DFT results

Task: estimate the SevenNet-0 (machine-learned potential) result for tetragonal Li2TlAsO4 (I-42m).
Answer: volume 14 Å³/atom

Task: estimate the DFT-LDA result for PtB (Cmcm).
Answer: volume 11 Å³/atom
As measured, PtB (P63/mmc) has a volume of 9.91 Å³/atom (diffraction).

Task: estimate the r²SCAN result for cubic V3Ru (Pm-3n).
Answer: volume 13 Å³/atom

Q: What does HSE give for cubic SrCaPtCu (F-43m)?
A: The volume is 24 Å³/atom.

Q: What does r²SCAN give for trigonal KYTe2 (P-3m1)?
A: The volume is 36 Å³/atom.

Q: What does PET-MAD-S 1.6 (machine-learned potential) give for tetragonal Cu4Sn (I4/m) (+1.6% biaxial strain in the (001) plane)?
A: The volume is 14 Å³/atom.

Task: estimate the GGA-PBEsol result for KGaS2 (I4/mcm).
Answer: volume 23 Å³/atom

Task: estimate the optPBE-vdW result for orthorhombic GaTe (Fmm2).
Answer: volume 33 Å³/atom
Experimentally, GaTe (C2/m) has a volume of 29.94 Å³/atom (diffraction).

Q: What does r²SCAN give for rhombohedral YTa3Al8 (R3m)?
A: The volume is 17 Å³/atom.

Q: What does MACE-MPA-0 (machine-learned potential) give for orthorhombic LaNi4Ge (Cmmm)?
A: The volume is 15 Å³/atom.

Task: estimate the PET-OMat-S+D3(BJ) (machine-learned potential) result for tetragonal Na2BaSrAs2 (P-4m2).
Answer: volume 32 Å³/atom

Task: estimate the GGA-PBEsol result for monoclinic RhCuTe4 (P2/m) (-1.6% uniaxial strain along [100]).
Answer: volume 23 Å³/atom

Task: estimate the TM result for trigonal TaTi2SiC4 (P3m1).
Answer: volume 13 Å³/atom

Task: estimate the HSE result for tetragonal KCoO2 (P4/nmm) (-1% biaxial strain in the (001) plane) (remark: not the ground state).
Answer: volume 14 Å³/atom
Measurements on unstrained KCoO2 (P4/nmm) find a volume of 14.36 Å³/atom (diffraction).

Q: What does GGA-PBEsol give for Au3In2GaO6 (C2/m)?
A: The volume is 14 Å³/atom.

Task: estimate the r²SCAN result for Mg3La3Zn2Al (P-62m).
Answer: volume 26 Å³/atom

Q: What does BLYP give for rhombohedral NaSr2CsCl6 (R3)?
A: The volume is 35 Å³/atom.

Q: What does r2SCAN+D3(BJ) give for monoclinic Hf2GeS4Se2 (Cm) (-0.5% uniaxial strain along [010])?
A: The volume is 23 Å³/atom.

Task: estimate the MACE-MPA-0 (machine-learned potential) result for orthorhombic Zn2HfO4 (Cmmm).
Answer: volume 12 Å³/atom

Task: estimate the r²SCAN result for triclinic ZrAuGaSn (P-1).
Answer: volume 19 Å³/atom

Task: estimate the DFT-LDA result for monoclinic Au2HgGeS2Se2 (C2).
Answer: volume 23 Å³/atom

Q: What does SCAN give for cubic Ti2RuRh (Fm-3m)?
A: The volume is 14 Å³/atom.

Q: What does HSE give for trigonal Rb2LiIrI6 (P-3m1) (at 4 GPa)?
A: The volume is 32 Å³/atom.

Task: estimate the GGA-PBEsol result for trigonal GaAl2NP2 (P3m1).
Answer: volume 17 Å³/atom